Calculated properties

| Formula | Space group | Case | Theory | Remark | Result | experiment |
|---|---|---|---|---|---|---|
| tetragonal Ti$_2$AlCu | P4/mmm | fixed Ti$_2$AlAg cell | HSE12 | - | lowest optical phonon at the zone centre (negative if imaginary) 150.1 cm⁻¹ | - |
| Ca2Pt3Zn | R-3m | - | optB86b-vdW | - | formation energy -0.92 eV/atom | - |
| alpha-PbO2 | Pbcn | +1% uniaxial strain along [100] | DFT-HSE06 | - | volume 13.5 Å³/atom | unstrained PbO2 (Pbcn): volume 13.49 Å³/atom (diffraction) |
| tetragonal RbCsS | P4/nmm | - | DFT-r2SCAN | doubtful | hole mass (harmonic mean over directions) 2.262 m_e | - |
| CaF2-type nickel disilicide | - | - | GFN1-xTB (tight binding) | without LO-TO splitting | highest zone-center phonon frequency 185 cm-1 | - |
| CaAl2SnO6 | R3 | - | DFT-PBEsol | - | mean electron effective mass 0.38 m_e | - |
| Sr2Lu2Cu2Se3S3 | Cm | +1.5% uniaxial strain along [010] | DFT-PBEsol | - | lowest optical phonon at the zone centre (negative if imaginary) 49.37 cm⁻¹ | - |
| triclinic Na$_2$LiInBr$_2$Cl$_4$ | P1 | +0.8% axial strain in the [100] direction | DFT-PBEsol | - | static dielectric constant 6.7 | - |